We ran HSE06 on r²SCAN geometries on an In atom (bonded to 6 O; 3.94 Å from the defect) at an O vacancy (charge 0; the missing O was bonded to 3 In; nearest metals In at 1.8 Å, In at 1.9 Å, In at 2.3 Å, Ga at 3.2 Å and Zn at 3.6 Å) in low-density non-crystalline InGaZnO4 (mass density 4.75 g/cm³) (remark: such values missed their lab check, which had only other elements; a learned potential made the glass) and found that its C_Q(¹¹⁵In) is 261 MHz. When h-Al2Ti (in the setting with a < b) is calculated with RPBE, the lattice constant a is 3.9624 Å, the cell parameter along the b axis is 12.2375 Å and the c-axis length is 4.039 Å. In experiments on it, a = 3.959, b = 12.094 Å (diffraction, on the paper's own axes). When diffusion of interstitial phosphorus in 4H-SiC [P63mc, #186] (path: the lowest for long-range travel within one plane, charge +3) is calculated with PBEsol (remark: a rival form or path lies close; not checked against measurements), the migration volume (positive if pressure raises the barrier) is -10.7 Å^3, the strain derivative of the migration barrier for biaxial strain in the (001) plane (tensile positive) is 248 meV/%, the (∂E_m/∂ε)_min over orientations, uniaxial stress along [100], tension positive is 80 meV/% and the largest (most positive) strain coefficient of the migration energy among orientations, under uniaxial tension along [100] is 128 meV/%. We ran transition-state theory on rev-vdW-DF2//r²SCAN+rVV10 on WF6 adsorbed on a full inhibitor layer of bis(dimethylamino)dimethylsilane (bound by SiMe2(NMe2)2 + H* → SiC4H12N* + C2H7N; 2.1 per nm²), less one molecule per cell, on a-SiO2 slab with 4.1 surface OH per nm² (at a gas pressure of 10 Pa, in a 1.45 nm² simulation cell) (remark: not checked against measurements; one patch of a glass that a learned potential made; the reference layer relaxed to a lower form; the slab has a lower form; with estimated vibrations) and found that its log10 of the equilibrium site occupancy (fraction of sites) by the intact molecule at 400 °C, neglecting reactions is -10.1. We ran rev-vdW-DF2 on H atom adsorbed on Ru(0001) at a CH3 precoverage of 6.9 nm⁻² (surface cell area 1.02 nm²) and found that its q_Bader(ads) is -0.25 e, its ΔΦ_ads is -0.02 eV and its highest-frequency harmonic mode of the adsorbate is 1107 cm⁻¹. When tricarbonyl(trimethylenemethane)ruthenium adsorbed on a full inhibitor layer of acetylacetone (enol) (bound by Hacac + OH* → C5H7O2* + H2O; 3.0 per nm²) on hydroxylated m-ZrO2(-111) surface (4.5 bridging OH/nm²) (1.33 nm² supercell) is calculated with transition-state theory on optB88-vdW//r²SCAN+rVV10 (remark: not checked against measurements; with estimated vibrations), the lg(k_des/s⁻¹), molecular desorption, T = 150 °C is 11.4 and the lg(k_des/s⁻¹), molecular desorption, T = 250 °C is 12.6. When the band of the rock of SiH3 bonded to Ge (2 modes per cell) at the reacting site after the step SiH4(g) → SiH3* + H* (at neighbouring atoms of two dimers in one row (bare Ge and bare Ge)) on adsorbate-free Si(001)-(2x1) (cell area 2.4 nm²) is calculated with rev-vdW-DF2 (remark: the product may have lower forms), the ω_harm (intensity-weighted mean) is 489 cm⁻¹. When atomic F adsorbed on hydroxylated α-Al2O3(0001), with 5.1 terminal OH and 5.1 bridging OH per nm² (coverage 0.73 per nm²) is calculated with rev-vdW-DF2//r²SCAN+rVV10 (remark: not checked against measurements; the gap nearly closes, so it's sensitive to the cell and method; a bond of the surface opens), the E_slab+ads − E_slab − E_ads,free is -3.12 eV and the adsorption energy using one-half the total energy of free F2 as the zero is -1.94 eV. When gaseous ZrCp (name: (cyclopentadienyl)zirconium) is calculated with ωB97M-V//ωB97X-D3(BJ) (remark: spin-contaminated), the Zr 5s weight in the excess-electron MO of the relaxed anion is 74 %, the residual weight of the relaxed anion's extra-electron orbital after projecting out the occupied free-atom shells is 24 % and the rms radius of the added electron's orbital at the anion equilibrium geometry is 2.9 Å. When a lanthanum dopant on a dysprosium site (La_Dy) in bixbyite Dy2O3 (8a site, CN = 6 (O), d_avg = 2.28 Å) is calculated with DD-RSH-CAM (remark: this charge state isn't settled), the minimum La–O interatomic distance in charge state -1 is 2.37 Å and the magnitude of the La displacement from its lattice site for defect charge -1 is 0.14 Å. We ran r²SCAN+rVV10//rev-vdW-DF2 on MoOF4 on H-precovered Mo(110) (10.7 H/nm²) (surface cell area 1.12 nm²) (remark: the same calculation in rev-vdW-DF2 missed its lab check on clean surfaces; it may split as it lands) and found that its shift in adsorption energy vs. the clean surface (positive if weaker) is 0.71 eV. We ran CCSD(T)//ωB97X-D3(BJ) on the gas-phase dissociative electron attachment e⁻ + BMeBr2 → BMeBr⁻ + Br (remark: not checked against measurements) and found that its thermochemical threshold at 0 K is 3.46 eV. When the splitting of a free NbO2Cl molecule into neutral NbOCl and O fragments is calculated with r²SCAN-D4//ωB97X-D3(BJ) (remark: not checked against measurements), the 0 K bond dissociation energy is 6.83 eV. We ran transition-state theory with Eckart tunneling on PW6B95-D3(BJ)//ωB97X-D3(BJ) on the vapor-phase conversion of Co(CO)2(NO) into CoH(NH2)(CO)2(NO) via NH3 oxidative addition (remark: the same calculation in ωB97M-V missed its lab check on rates; spin-contaminated; may be far slower at low pressure) and found that its log10(k_∞/cm³ molecule⁻¹ s⁻¹) at 100 °C is -34.2, its log10(k_∞/cm³ molecule⁻¹ s⁻¹) at 200 °C is -29.7, its log10(k_∞/cm³ molecule⁻¹ s⁻¹) at 300 °C is -26.8 and its log10(k_∞/cm³ molecule⁻¹ s⁻¹) at 400 °C is -24.7. We ran r²SCAN on amorphous indium zinc oxide (5:1 In:Zn) with one O replaced by F (total charge +1, fluoride configuration, first shell of F: 3 In at 2.13, 2.25 and 2.36 Å) (remark: a learned potential made the glass) and found that its highest defect-mode frequency in the harmonic, fixed-host approximation is 356 cm⁻¹ and its QTAIM charge of that F atom is -0.79 e. We ran PBE0-D3(BJ) on r²SCAN+rVV10 geometries on the reaction Si-N + HBr → Si-Br + H-N of one molecule with one Si-N bond in hydrogenated amorphous silicon nitride (a-SiN:H, 20 at.% H, Si44N62H26 supercell) (at one 1.79 Å bond picked for a low product and as typical, with the attacked Si bonded to 1 H and 3 N, and the leaving N to 1 H and 2 Si at angles of 109° and 136° to the bond) (remark: the same calculation in r2SCAN+rVV10 missed its lab check on reaction energies; the glass is a bond-switching model; the molecule falls apart with no barrier; includes a lasting rearrangement of the glass) and found that its Δ_rE relative to the infinitely separated molecule and glass, negative if exoergic is -1.52 eV. We ran r²SCAN on Fe_Ga at an (a+c)-type threading mixed dislocation in GaN [P63mc, #186] (1/3⟨11-23⟩ dislocation on (1-100), line parallel to [0001], energetically preferred core among those found, defect–defect distance along the line 10.4 Å) (remark: this method missed its lab check in Si; may not be converged with the cell's size) and found that its segregation energy to the dislocation for charge state 0, sign chosen so that positive means attraction is 0.86 eV and its segregation energy to the dislocation for charge state +1, sign chosen so that positive means attraction is 1.66 eV. We ran PBEsol on r²SCAN+rVV10 geometries on a vacancy of O at the 180° domain wall on (010) in polar orthorhombic (Pca21) HfO2 (with the tetragonal pattern reversed and the polar layers in register, which is locally Pbca, at +1% biaxial strain across the polar axis, charge 0, defect at (0.25, 0.75, 0.25) of the non-polar parent's cell, 3-fold O site, one defect per 53 Å² of wall, wall moving with oxygen crossing the cation plane) (remark: not checked against measurements) and found that its E_a for the wall step through the defect, easier direction is 0.753 eV, its domain-wall step barrier through the defect, harder direction is 0.800 eV, its highest overall energy barrier for domain-wall motion past the defect in the easier direction is 0.865 eV, its overall DW propagation barrier across the defect site (harder direction) is 0.878 eV and its intrinsic domain-wall motion barrier (no defect) for the same wall area is 0.836 eV. We ran HSE06 on r²SCAN geometries on Zn_Cd at the (111) CTB in CdTe [F-43m, #216] (rotational twin, defect charge q = 0) (remark: not checked against measurements) and found that its ΔE_seg (site adjacent to the fault plane, nearest position, negative = segregation favored) is 0.008 eV and its ΔE_seg (most favorable site near the fault, negative = segregation favored) is 0.000 eV. We ran PW6B95-D3(BJ)//ωB97X-D3(BJ) on gas-phase ligand exchange between IrF6 and Al(CH3)3 to form Ir(CH3)F5 and Al(CH3)2F (remark: not checked against measurements; strong spin-orbit coupling is left out) and found that its transition-state enthalpy at 298 K (relative to the separated reactants, quartet path, step 2 of 2) is -191.0 kJ/mol. We ran PBEsol ΔSCF on r²SCAN geometries on Al on Ge's site next to P on Ge's site in diamond-cubic Ge [Fd-3m] (at the measured lattice, charge 0, atom: Ge with 3 Ge at 2.44 to 2.45 Å and 1 Al at 2.45 Å, 2.5 Å from the defect) (remark: such values missed their lab check; one k-point can split like atoms by about 0.3 eV) and found that its ΔE_B(Ge 2p) relative to the perfect crystal is -0.34 eV. When intact adsorbed H2O on bare NiSi(010), in the setting Pnma, whose b is the shortest axis (coverage 0.89 per nm²) is calculated with r²SCAN on r²SCAN+rVV10 geometries (remark: the thin slab distorts; the surface is metastable, as it has a lower form), the work function after adsorption is 4.32 eV. When the polar Pca2₁ phase of HfO2 with 6.25 cat.% La and compensating vacancies on 1.56% of O sites (zero stress, one Hf30La2O63 SQS supercell, coherent switching path through the t-phase) is calculated with HSE06 on r²SCAN+rVV10 geometries (remark: not checked against measurements; the tetragonal structure is distorted), the energy barrier for polarization reversal is 62.1 meV per formula unit. When ZnO [P63mc, #186] (wurtzite phase, under pure shear stress on the (11-22) plane in the [11-2-3] direction) is calculated with PBEsol (remark: not checked against measurements), the γ_eng at τ_peak is 16.4 %. We ran DD-PBE0 on r²SCAN+rVV10 geometries on a rutile TiO2 supercell (16 formula units) with 1 Be substituting for Ti and 2 F for O (most stable arrangement identified, P1 cell fully relaxed at 0 GPa) (remark: not checked against measurements; the rutile cell is partly reconstructed; the rutile cell can't hold a distortion that may lower it) and found that its calculated energy gap is 3.24 eV. When In on Mo's site in alpha-MoSi2 [I4/mmm] is calculated with r²SCAN (remark: not checked against measurements), the relaxation volume is 11.3 Å^3, the dE_f/dε for biaxial strain in the (001) plane, tension positive is -336 meV/% and the dE_f/dε (uniaxial stress ∥ [100], tensile ε > 0) is -128 meV/%. When the etch step (*N)2SiF2 + HF(g) + iPrOH(g) → (*N)SiF3 + *NH + CH3(CH(CH3)(OH))(g) (HF breaking the Si-N back bond, with iPrOH as the proton's relay; once the site has reacted with 1 HF; the site also has a dative bond to *NH2) on NH2/NH-terminated β-Si3N4(0001) (6.0 NH2/nm², 6.0 NH/nm²) (1.50 nm² surface cell) is calculated with RPBE//r²SCAN+rVV10 (remark: not checked against measurements; a better way to the gas may need less), the desorption energy of the gas-phase product is 0.04 eV. We ran scalar-relativistic r²SCAN on a single gas-phase pair of neutral Fe and Hg atoms (spin treatment: unrestricted, state: lowest found) and found that its S² expectation value at an internuclear distance of 1.4 Å is 2.11, its S² expectation value at an internuclear distance of 1.5 Å is 2.43, its S² expectation value at an internuclear distance of 1.6 Å is 6.14, its S² expectation value at an internuclear distance of 1.8 Å is 6.08, its S² expectation value at an internuclear distance of 2 Å is 6.07 and its S² expectation value at an internuclear distance of 2.2 Å is 6.06. When substitutional chlorine (Cl_C) in cubic diamond (C) (charge +2, spin 1/2, about C3v symmetry, nucleus: C with 4 C at 1.52 to 1.55 Å, 2.28 Å from the atom with the most spin, mean of 3 alike) is calculated with HSE06, the ¹³C Fermi contact term a is 29.4 MHz, the dipolar ¹³C hyperfine coupling constant T (A∥ = a_iso + 2T) is 3.18 MHz, the integrated spin magnetization in the atom's Voronoi volume is 0.027 electrons, the PAW-sphere s spin population of the atom is 0.004 electrons and the spin-up minus spin-down p occupation in the atom's PAW sphere is 0.013 electrons. We ran r²SCAN on an In atom (bonded to 5 O; to 6 O without the defect; 3.59 Å from the defect) at an O vacancy (charge +2; the missing O was bonded to 3 In and 1 Zn; nearest metals Zn at 1.9 Å, In at 2.3 Å, In at 2.4 Å, In at 2.6 Å and In at 3.4 Å) in amorphous 3:1:2 indium-gallium-zinc oxide (remark: not checked against measurements; a learned potential made the glass; includes a lasting rearrangement of the glass; without the cell's charged background, about 0.2 eV higher per unit of positive charge; with the core hole its sign may differ) and found that its In 1s BE shift (initial state only) vs. mean In BE of the defect-free film is 0.10 eV and its In 1s binding energy shift in the initial-state approximation, relative to the same atom without the defect is -0.05 eV. We ran HSE06 on diffusion of the Ti_Sn-Vac_Sn complex in rutile SnO2 (path: the lowest for long-range travel along one line, charge -4) (remark: not checked against measurements) and found that its lowest eigenvalue of the saddle-point elastic dipole tensor relative to the orientation-averaged ground state (positive for lattice expansion) is -10.5 eV, its middle eigenvalue of ΔP = P_saddle − ⟨P_ground state⟩, with ⟨ ⟩ the average over orientations (positive for lattice expansion) is -2.5 eV and its maximum eigenvalue of the elastic dipole difference P_saddle − ⟨P_gs⟩, with ⟨ ⟩ the average over orientations (positive = expansive) is 17.2 eV. We ran r²SCAN on r²SCAN+rVV10 geometries on a Si atom (bonded to H and 3 Cl) of intact adsorbed SiHCl3 on bare TiSi2 (001) substrate (C54 phase) (0.64 nm⁻² coverage) (remark: the thin slab distorts; the surface is metastable, as it has a lower form; at best metastable, as a reacted form is lower) and found that its ground-state q_Bader(Si) is 2.77 e, its q_Bader(Si) with the core hole (hole charge included) is 1.69 e and its number of electrons gained by the adsorbate on core-hole formation from Bader analysis, which overestimates the charge transfer is 1.01.